{"formula": "tetragonal ordered Hf0.5Ti0.5O2", "sg": "I-4m2", "case": "at 12 GPa", "xc": "GW (G0W0@PBE)", "calculated band gap [eV]": 3.99, "measured": "Hf0.5Ti0.5O2 (orthorhombic, Pbcn): optical gap = 3.42 eV (film, annealed, indirect allowed transition, XPS Hf:Ti 0.38:0.62, optical absorption)"}
{"formula": "SnSiO4", "sg": "I41md", "xc": "r2SCAN0", "calculated band gap [eV]": 5.56}
{"formula": "trigonal AlGaNP", "sg": "P3m1", "case": "-0.8% biaxial strain in the (0001) plane", "xc": "HSE06", "calculated band gap [eV]": 0.00}
{"formula": "rhombohedral Sc4YN5", "sg": "R-3m", "case": "-0.8% biaxial strain in the (10-10) plane", "xc": "PBEsol", "calculated band gap [eV]": 0.00}
{"formula": "orthorhombic SnCaSr5GeO2", "sg": "Amm2", "xc": "optB88-vdW", "calculated band gap [eV]": 0.00}
{"formula": "orthorhombic AuRbSe", "sg": "Cmcm", "case": "+2.4% biaxial strain in the (100) plane, other dimensions held", "xc": "HSE06@PBE", "calculated band gap [eV]": 2.58}
{"formula": "cubic AlP (aluminum monophosphide)", "sg": "F-43m", "case": "on the lattice of AlAs", "xc": "HSE06@PBE", "calculated band gap [eV]": 2.47, "measured": "unstrained AlP (zincblende, F-43m): band gap = 2.45 eV (298 K, indirect)"}
{"formula": "tetragonal Hf2ZrCa3O9", "sg": "P4/mmm", "xc": "HSE06", "calculated band gap [eV]": 5.10}
{"formula": "hexagonal ordered W0.25Mo0.75Ni", "sg": "P-6m2", "xc": "PBE", "calculated band gap [eV]": 0.00}
{"formula": "orthorhombic Ni2Fe", "sg": "Cmmm", "xc": "AM05", "calculated band gap [eV]": 0.00}
{"formula": "Sc2Ge2Se5", "sg": "P-3m1", "xc": "HSE06", "calculated band gap [eV]": 1.18}
{"formula": "wurtzite boron monophosphide", "xc": "revPBE+D3(BJ)", "calculated band gap [eV]": 0.99, "measured": "BP (F-43m): band gap = 2.0 eV (300 K)"}
{"formula": "cubic aluminium trifluoride", "case": "+1.5% uniaxial strain along [001]", "xc": "GW (G0W0@LDA)", "calculated band gap [eV]": 12.35, "measured": "unstrained AlF3 (R-3c): band gap = 11.0 eV (approximate value)"}
{"formula": "HfZrVSe6", "case": "sheet, +2% biaxial strain in its plane", "xc": "HSE06", "calculated band gap [eV]": 0.00}
{"formula": "monoclinic GeCTe4", "sg": "C2", "case": "at 3 GPa", "xc": "PBE", "calculated band gap [eV]": 0.00}
{"formula": "rhombohedral ZnCu3", "sg": "R-3m", "xc": "LDA", "calculated band gap [eV]": 0.00}